Experimentally, MnCr2S4 (Fd-3m) has a = 10.07 Å (spinel). Calculations on spinel MnCr2S4 with BEEF-vdW yield a lattice constant a of 10.164 Å. In experiments on HoPO4 (I41/amd), a = 6.877, c = 6.018 Å (xenotime, single crystal, single-crystal X-ray diffraction). With vdW-DF-cx, we obtain for HoPO4 (space group I41/amd) a lattice constant a of 6.861 Å and a lattice constant c of 6.002 Å. Measurements on AuSe (C2/m) find a = 8.355, b = 3.663, c = 6.262 Å (X-ray diffraction, on the paper's own axes). With B3LYP, we obtain for AuSe (space group C2/m, No. 12) (remark: it relaxed far from the starting structure) a lattice constant a of 20.088 Å, a lattice constant b of 3.746 Å, a lattice constant c of 6.565 Å and a cell angle β of 95.35 degrees. Experimentally, PdS2 (Pbca) has a = 5.46, b = 5.541, c = 7.531 Å (powder, on the paper's own axes). Calculations on orthorhombic PdS2 (space group Pbca, No. 61) with revTPSS yield a lattice constant a of 5.456 Å, a lattice constant b of 5.554 Å and a lattice constant c of 7.814 Å. When Nb5Ge3 (I4/mcm) is measured, a = 10.146, c = 5.136 Å (W5Si3 type). Calculations on tetragonal Nb5Ge3 with revTPSS yield a lattice constant a of 10.135 Å and a lattice constant c of 5.104 Å. In the lab, FeBr2 (P-3m1) shows a = 3.74 Å (CdI2 type). With RPBE, we obtain for FeBr2 (space group P-3m1, No. 164) (remark: it relaxed far from the starting structure) a lattice constant a of 3.817 Å and a lattice constant c of 7.879 Å. Measurements on Y2Mo4O15 (P21/c) find a = 6.811, b = 9.583, c = 10.512 Å (monoclinic, single crystal, 293 K, single-crystal X-ray diffraction, on the paper's own axes). Calculations on Y2Mo4O15 (space group P21/c, No. 14) with vdW-DF2 yield a lattice constant a of 7.056 Å, a lattice constant b of 9.774 Å, a lattice constant c of 10.775 Å and a cell angle β of 105.35 degrees. Experimentally, NaMgF3 (Pnma) has a = 5.486, b = 7.666, c = 5.361 Å (293 K, powder X-ray diffraction, on the paper's own axes). Calculations on perovskite NaMgF3 (space group Pnma, No. 62) with OFR2 yield a lattice constant a of 5.466 Å, a lattice constant b of 7.600 Å and a lattice constant c of 5.311 Å.